Calculated properties

Experimentally, MgGeO3 (phase not stated) has a formation enthalpy of -1208.3 kJ/mol, or -2.5046 eV/atom (298 K). Calculations on Mg2Ge2O4(O2) (C2) with DFT-r2SCAN yield a formation enthalpy of -1.8 eV per atom.

Measurements on BiRhO3 (Pnma) find a band gap of 1.3 eV (powder, diffuse reflectance). Calculations on BiRhO3 (Pnma) with DFT-r2SCAN yield a calculated bandgap of 0.6 eV.

With DFT-r2SCAN, we obtain for Cs4NaInSn3 (Cc) an average volume per atom of 47 Å³ per atom.

With a study of an altermagnet's splitting in HSE06 (with r2SCAN+U's k-mesh correction), we obtain for Mn4VO10 (P4_2/mnm) (remark: from a coarse k-mesh) a mean altermagnetic spin-splitting energy calculated with the HSE06 hybrid functional of 0.074 eV.

With DFT-r2SCAN, we obtain for ScNb(BO3)2 (R-3) a formation enthalpy of -2.8 eV per atom.

When LiMgVO4 (Cmcm) is measured, the band gap is 3.43 eV (powder, UV-Vis diffuse reflectance). With r2SCAN+rVV10, we obtain for LiMgVO4 (Cmcm) a calculated bandgap of 3.8 eV.

With DFT-r2SCAN, we obtain for CuIn3Si2 (P1) a decomposition energy (negative if stable) of 55 meV atom⁻¹ and a density of states at the Fermi energy of 0.25 per eV per atom.

With DFT-r2SCAN, we obtain for CoAl2Si (P21/m) an average volume per atom of 13 Å³ per atom.

With the relaxation of a second structure type (r2SCAN), we obtain for ScNiAs (F-43m) a DFT band gap in the ZrBeSi-type structure of 0.00 eV.

With DFT-r2SCAN, we obtain for ZrTi2Mo2N5 (C2/m) a crystallographic density D_x of 7.25 g/cm3, a decomposition energy (negative if stable) of 135 meV atom⁻¹, a cohesive energy (E_coh) of 6.29 eV per atom and a density of states at the Fermi energy of 0.47 per eV per atom.

With DFT-r2SCAN, we obtain for the (100) surface of Mn2CoSi (P4/nmm) an electron work function of 4.4 eV.

With DFT-r2SCAN, we obtain for TaW2N5 (Pca2_1) a formation enthalpy of -0.7 eV per atom.

With DFT-r2SCAN, we obtain for Sr3GaO2 (Pnma) an average volume per atom of 23 Å³ per atom.

Calculations on ZnFeIn2Ga2O7N (Cm) with r2SCAN+U yield a magnetic moment of 0.0 Bohr magnetons per atom.

With r2SCAN+rVV10, we obtain for ZnGa2O2 (Pnnm) a crystallographic density D_x of 5.54 g/cm3, a decomposition energy (negative if stable) of 205 meV atom⁻¹ and a cohesive energy (E_coh) of 3.93 eV per atom.

With DFT-r2SCAN, we obtain for La6Cu5GaAl18 (P4mm) a formation enthalpy of -0.5 eV per atom.

Calculations on Fe4Al2GeSi (P1) with DFT-r2SCAN yield a formation enthalpy of -0.1 eV per atom.

With DFT-PBEsol, we obtain for Fe2Ni (I4/mmm) a formation enthalpy of 0.0 eV per atom.

With DFT-r2SCAN, we obtain for Mn7W2N9 (C2) a crystallographic density D_x of 6.61 g/cm3, a decomposition energy (negative if stable) of 2 meV atom⁻¹, a cohesive energy (E_coh) of 5.14 eV per atom and a density of states at the Fermi energy of 0.18 per eV per atom.

With PBEsol+U+V (U and V by linear response), we obtain for Bi2FeMoO7 (Cc) (element: Fe) a maximum atomic moment m_max within PBEsol+U+V of 3.91 μB.

With r2SCAN+rVV10, we obtain for YNiTiS5 (P3) a crystallographic density D_x of 3.71 g/cm3, a decomposition energy (negative if stable) of 76 meV atom⁻¹, a cohesive energy (E_coh) of 5.10 eV per atom and a density of states at the Fermi energy of 0.21 per eV per atom.

With r2SCAN+U, we obtain for Mg3Ti3O8 (C2/m) an average volume per atom of 11 Å³ per atom.

With HSE06+D3, we obtain for AgSbTe3 (C2/m) a formation enthalpy of -0.1 eV per atom.

With DFT-r2SCAN, we obtain for CuBS2 (Pmc2_1) an average volume per atom of 14 Å³ per atom.

With r2SCAN+U, we obtain for CuHgO2 (P2_1/c) a modulus of rigidity (G) of 30 GPa and an E of 80 GPa.

Calculations on MoRe3C2 (P-6m2) with DFT-r2SCAN yield a crystallographic density D_x of 16.08 g/cm3, a decomposition energy (negative if stable) of 4 meV atom⁻¹, a cohesive energy (E_coh) of 7.34 eV per atom and a density of states at the Fermi energy of 0.28 per eV per atom.

With QSGW with the vertex, we obtain for B14Se5 (Cm) a fundamental gap from vertex-corrected quasiparticle self-consistent GW of 3.54 eV and a vertex-corrected QSGW direct band gap of 3.76 eV.

With DFT-r2SCAN, we obtain for Hf5Nb3 (Pmmn) a formation enthalpy of 0.0 eV per atom.

With r2SCAN+U, we obtain for LiLa2FeO6 (R-3) a crystallographic density D_x of 6.43 g/cm3 and a decomposition energy (negative if stable) of -28 meV atom⁻¹.

Calculations on Zr4Fe4Ge7 (I4/mmm) (double counting: fixed, kelvin: 600) with PBEsol+DMFT at 600 K with a fixed double counting yield a magnetic-ion PDOS normalized to the total DOS at the poorer DMFT gap edge (0 when the gap is absent or determined by a wide band) of 0.00 %.

With DFT-r2SCAN, we obtain for Ti3C (P6_322) a formation enthalpy of -0.5 eV per atom.

Calculations on the (110) surface of V3Tc4Mn (Im-3m) with r2SCAN+rVV10 yield a surface energy per unit area of 3.3 J/m2.